DFT results

In experiments on unstrained SrHfO3 (cubic perovskite, Pm-3m), the band gap is 6.1 eV. GLLB-SC predicts that tetragonal SrHfO<sub>3</sub> [I4/mcm, no. 140] (+0.75% uniaxial strain along [110]) has a theoretical band-gap energy of 7.14 eV.
r2SCAN gives cadmium tin selenide (Cd<sub>4</sub>SnSe<sub>5</sub>) [I-4, no. 82] an E<sub>form</sub> of -0.61 eV/atom.
r2SCAN gives Y<sub>2</sub>Mn<sub>3</sub>CoGa<sub>4</sub> intermetallic [P-4m2, no. 115] (remark: not the ground state) a cell volume per atom of 17.9 Å³/atom.
PBEsol gives strontium magnesium sulfide (Sr<sub>4</sub>MgS<sub>5</sub>) [I4/mmm, no. 139] a lowest zone-center optical phonon frequency (negative if imaginary) of -128.9 cm-1, an average ε<sub>∞</sub> of 5.111, a zero-frequency electronic refractive index (directional average) of 2.261 and a linear birefringence (e-ray index minus o-ray index) of -0.001.
PBE+U gives barium magnesium chromium oxide (Ba<sub>4</sub>MgCr<sub>5</sub>O<sub>15</sub>) [P2/m, no. 10] a highest spin moment of any atom of 2.260 μ_B.
PBEsol predicts that Mn3Ni5 [Cmmm] (-1% uniaxial strain along [010]) has a cell volume per atom of 11.3 Å³/atom.
PBEsol gives Fe3CoPtNi [P4mm] a density of states N(E) averaged over approximately E<sub>F</sub> ± 0.2 eV of 1.059 states/eV per atom, a spin polarisation near the Fermi level of -69.09 % and a highest spin moment of any atom of 2.820 μ_B.
PBEsol predicts that hafnium nickel antimonide (HfNi<sub>6</sub>Sb) [P4/mmm, no. 123] has a cell volume per atom of 12.4 Å³/atom.
r2SCAN gives scandium platinum phosphide (Sc<sub>2</sub>Pt<sub>8</sub>P) [P4/mmm, no. 123] a cell volume per atom of 15.7 Å³/atom.
GLLB-SC predicts that Ca3SnF2 [Cmcm] (at 2 GPa) has a theoretical band-gap energy of 2.18 eV.
HSE06 gives BaCaPb4 [Pnma] (+3% biaxial strain in the (010) plane) a density of states N(E) averaged over approximately E<sub>F</sub> ± 0.4 eV of 0.439 states/eV per atom and an average in-plane normal stress (+ tensile, − compressive) of 1.443 GPa.
MACE-MPA-0 (machine-learned potential) predicts that Mo2Ru [P-3m1] has a stiffness matrix element C44 of 31.74 GPa, a Poisson's ratio from the Hill-averaged bulk and shear moduli of 0.433, a longitudinal sound speed in the polycrystalline material of 5.551 km s⁻¹, a transverse elastic wave velocity in the polycrystal of 1.907 km s⁻¹ and a Debye temperature Θ<sub>D</sub> from the average sound velocity of 260.9 K.
HSE06 predicts that lead zinc tin sulfide (Pb<sub>2</sub>ZnSnS<sub>4</sub>) [R-3m, no. 166] has a cell volume per atom of 23.3 Å³/atom.
PBEsol gives chromium titanium niobium nitride (CrTi<sub>2</sub>NbN<sub>4</sub>) [R3m, no. 160] a net magnetization of 0.23 Bohr magnetons per atom.
PBEsol+DMFT gives SrCaIrRh3 [R3m] (+2% biaxial strain in the (11-20) plane) a largest local d moment surviving at long times in the paramagnet of 0.141 μ_B, a maximum instantaneous local moment of a d shell of 1.183 μ_B and a quasiparticle mass enhancement of 1.176.
In experiments on S (P21/c), the volume is 24.30 Å³/atom (diffraction). r2SCAN+D3(BJ) gives S [P21/c] a cell volume per atom of 24.3 Å³/atom.
PBEsol+U predicts that Zn<sub>3</sub>HgS<sub>3</sub>Se [Amm2, no. 38] has a conduction-band effective mass of 0.12 m0.
As measured, CaV2O6 (C2/m) has a = 10.063, b = 3.674, c = 7.04 Å (powder, synchrotron X-ray diffraction, on the paper's own axes). r2SCAN gives calcium vanadium oxide (CaV<sub>2</sub>O<sub>6</sub>) [C2/m, no. 12] (+2.4% biaxial strain in the (001) plane) a lattice constant a of 10.36 angstrom, a unit-cell parameter b of 3.729 angstrom, a cell parameter along the c axis of 7.013 angstrom, a density of 3.005 g cm⁻³, an average distance from each atom to its closest neighbor of 1.787 angstrom and a d<sub>min</sub>(V–first shell) of 1.632 angstrom.
PBEsol gives cesium potassium antimonide (Cs<sub>5</sub>KSb<sub>2</sub>) [P-6m2, no. 187] a cell volume per atom of 50.9 Å³/atom.
r2SCAN predicts that Mg<sub>3</sub>Ni<sub>2</sub>PdGa<sub>3</sub> intermetallic [P-6, no. 174] has a density of states N(E) averaged over approximately E<sub>F</sub> ± 0.2 eV of 0.429 states/eV per atom.
LDA predicts that hafnium cobalt silicide (Hf<sub>2</sub>CoSi<sub>2</sub>) [C2/m, no. 12] (-1.5% biaxial strain in the (001) plane) has a density of states N(E) averaged over approximately E<sub>F</sub> ± 0.2 eV of 0.625 states/eV per atom.
LAK gives TiGeSi<sub>2</sub>O<sub>8</sub> [Pm, no. 6] a conduction-band effective mass of 1.18 m0.
SOGGA gives platinum cobalt boride (PtCo<sub>3</sub>B<sub>2</sub>) [Fmm2, no. 42] (on the lattice of NiCo3B2) a net magnetization of 0.37 Bohr magnetons per atom.
PBEsol predicts that magnesium zinc oxide (Mg<sub>3</sub>ZnO<sub>4</sub>) [Pmmm, no. 47] (+2% biaxial strain in the (100) plane) has a lattice constant a of 2.963 angstrom, a unit-cell parameter b of 4.309 angstrom, a cell parameter along the c axis of 6.093 angstrom, a density of 4.318 g cm⁻³, an average distance from each atom to its closest neighbor of 2.119 angstrom and a d<sub>min</sub>(O–first shell) of 2.102 angstrom.
r2SCAN gives Sc4AgZn2Al [C2/m] (C2/m order) a cell volume per atom of 19.2 Å³/atom.
MACE-MPA-0 (machine-learned potential) predicts that Fe11Si5 [Pm-3m] has an E<sub>form</sub> of -0.33 eV/atom.
PET-OMat-S (machine-learned potential) predicts that lithium indium gallium telluride (Li<sub>2</sub>InGaTe<sub>4</sub>) [I-42m, no. 121] has an E<sub>form</sub> of -0.63 eV/atom.
PET-OMat-S (machine-learned potential) gives rubidium lithium gold hydride (Rb<sub>2</sub>LiAuH<sub>6</sub>) [I4/mmm, no. 139] a cell volume per atom of 16.6 Å³/atom.
HSE06 gives Co<sub>2</sub>Ag<sub>2</sub>Cu<sub>3</sub> intermetallic [I4mm, no. 107] (remark: doubtful: it includes the strain energy of another functional's geometry) an E<sub>form</sub> of 0.13 eV/atom.
N12 predicts that Ag<sub>2</sub>BiAsSe<sub>4</sub> [Imma, no. 74] has an E<sub>form</sub> of -0.09 eV/atom.
HSE06 gives silver cadmium aluminum sulfide (AgCd<sub>2</sub>AlS<sub>4</sub>) [C2, no. 5] a cell volume per atom of 23.4 Å³/atom.
As measured, unstrained CuAlS2 (I-42d) has a volume of 18.38 Å³/atom (diffraction). PBEsol gives chalcopyrite CuAlS<sub>2</sub> (-0.5% biaxial strain in the (001) plane) a cell volume per atom of 18.0 Å³/atom.